Simulation summary

We ran r2SCAN meta-GGA on AlTaO4 (aluminum tantalate) in P2/c, monoclinic and found that its stabilisation energy of the self-trapped hole relative to the delocalised hole is 0.68 eV and its energy of the self-trapped hole level above the valence band maximum is 1.99 eV.
When nepheline (NaAlSiO4) is calculated with HSE06 hybrid DFT, the calculated min. direct gap is 6.32 eV.
We ran r2SCAN meta-GGA on RhAgCdSi in F-43m and found that its net magnetization is 0.0 Bohr magnetons per atom.
When TiRu4Ga5 in P4/nmm, tetragonal is calculated with r2SCAN meta-GGA, the ΔHf is -0.5 eV atom⁻¹.
We ran r2SCAN+rVV10 on ZnBe2SeS2 in Cmc2_1, orthorhombic and found that its theoretical density is 3.75 g cm⁻³, its energy relative to competing phases is 49 meV/atom and its cohesive energy per atom is 4.10 eV atom⁻¹.
When TiS2 (titanium disulfide) in Pnma, orthorhombic is calculated with r2SCAN+rVV10, the ΔHf is -1.5 eV atom⁻¹. Experiment gives TiS2 (A (low-temperature solid), P-3m1) a formation enthalpy of -407.1 kJ/mol (298 K).
We ran HSE06 hybrid DFT on KTaSiO5 in C2/c, monoclinic and found that its calculated min. direct gap is 5.18 eV.
When W5As4 in I4/m, tetragonal is calculated with a learned potential, on slabs that it relaxed and DFT didn't, the area-weighted surface energy of the Wulff shape (MLIP-relaxed slabs, no DFT relaxation) is 1.58 J m-2, the area fraction of the dominant facet family in the Wulff shape (MLIP-relaxed slabs, no DFT relaxation) is 50 %, the equilibrium crystal shape (ECS) flatness (slabs relaxed by ML potential, not DFT) is 1, the Wulff shape elongation (MLIP-relaxed slabs, no DFT relaxation) is 1.21 and the sphericity of the equilibrium crystal shape from slabs relaxed with a machine-learning potential rather than DFT is 0.91.
We ran HSE06 hybrid DFT on PbSi2O6 in P-31m, trigonal and found that its calculated min. direct gap is 2.94 eV and its bandgap calculated with spin–orbit coupling (SOC) is 2.77 eV.
When tetragonal GeS2 in I-42d is calculated with HSE06 hybrid DFT, the calculated band-gap energy is 3.6 eV. Measurements on GeS2 (amorphous) find an optical gap of 3.07 eV.
When K5Li3Ba4Mg4H24 in R3m is calculated with r2SCAN meta-GGA, the shear modulus μ is 18 GPa and the Young's modulus E is 45 GPa.
We ran HSE06 hybrid DFT on Ca3Pb4Se7 in R3, rhombohedral (carriers: holes) and found that its minimum effective mass of holes over all directions at the HSE06 level is 0.40 mₑ, its HSE06 hole effective mass along the heaviest direction is 0.49 mₑ, its assured DOS mass md* for holes from HSE06 is 0.59 mₑ, its Nv*K* for holes (HSE06) is 2.8, its assured Nv*K* for holes (HSE06) is 1.2 and its smallest HSE06-calculated vertical energy distance from the hole band to the next band near the VB edge is 0.22 eV.
We ran r2SCAN meta-GGA on the Ba4Zn5As4O3 (310) surface in Pmna, orthorhombic and found that its CH4 adsorption energy ΔE_ads in the molecular state from r2SCAN is -0.17 eV.
When LiSbO3 (lithium antimonate) in Pnna, orthorhombic is calculated with r2SCAN+rVV10, the mean atomic volume is 11 Å³ per atom. As measured, it has a volume of 10.78 Å³/atom (diffraction).
We ran r2SCAN meta-GGA on TaMnGa2Al4 in P4/mmm, tetragonal and found that its net magnetization is 0.2 Bohr magnetons per atom.
We ran r2SCAN meta-GGA on Nb32Ge15B in Cm and found that its net magnetization is 0.0 Bohr magnetons per atom.
When KTiON in Pca2_1, orthorhombic is calculated with r2SCAN meta-GGA, the calculated min. direct gap is 2.96 eV.
When the RhSn (10-10) surface in P6/mmm, hexagonal is calculated with r2SCAN meta-GGA, the γ_surf is 1.4 J m-2.
When TeSO5 in P-1, triclinic is calculated with r2SCAN+rVV10, the bulk modulus B is 46 GPa.
We ran r2SCAN meta-GGA on ZnI2 (zinc iodide) in P1, triclinic and found that its calculated band-gap energy is 2.6 eV. When ZnI2 (I41/acd) is measured, the band gap is 4.75 eV.
When ScInO3 in R3c is calculated with r2SCAN meta-GGA, the shear modulus μ is 76 GPa and the Young's modulus E is 200 GPa.
We ran r2SCAN meta-GGA on the Ti2Ta18Hg3Cd (001) surface in P4mm, tetragonal and found that its γ_surf is 0.9 J m-2.
When LuIn3 in Pm-3m, cubic is calculated with r2SCAN meta-GGA, the bulk modulus B is 62 GPa.
When Cu3S2 in Ia-3 is calculated with r2SCAN meta-GGA, the ΔHf is -0.2 eV atom⁻¹.
When CdCl2·H2O in C2/m, monoclinic is calculated with r2SCAN+rVV10, the ΔHf is -1.2 eV atom⁻¹. As measured, CdCl2(H2O) (Pnma) has a formation enthalpy of -688.4 kJ/mol (298 K).
We ran r2SCAN+rVV10 on NiB36N36 in P3m1, trigonal and found that its theoretical density is 2.41 g cm⁻³, its energy relative to competing phases is 36 meV/atom and its cohesive energy per atom is 6.89 eV atom⁻¹.
We ran r2SCAN meta-GGA on MnAl7Nb8O31F in P1, triclinic and found that its ΔHf is -3.0 eV atom⁻¹.
When PtTiS4 in P-3m1, trigonal (carriers: electrons) is calculated with HSE06 hybrid DFT, the smallest vertical energy difference, up to 5 eV, between the electron band and the next band near the conduction band edge in HSE06 is 1.33 eV.
We ran r2SCAN+D4 on BiSbO2S in Pnma, orthorhombic and found that its shear modulus μ is 21 GPa and its Young's modulus E is 51 GPa.
When TlZr2AsSe2 in P-3m1 is calculated with r2SCAN+rVV10, the bulk modulus B is 68 GPa.
When Pb2MgZn7Sn2O8 in P1, triclinic (spin-paired calculation) is calculated with r2SCAN+rVV10, the theoretical density is 6.79 g cm⁻³, the cohesive energy per atom is 3.81 eV atom⁻¹ and the D(EF) is 0.111 per eV per atom.
When Cs2VSbSeS4 in Pnma, orthorhombic is calculated with an optimally tuned hybrid (PBE-based), the tuned short-range exact-exchange admixture is 34.3 % and the position variance ⟨r²⟩ − ⟨r⟩² of the tuning Wannier function is 2.78 Å².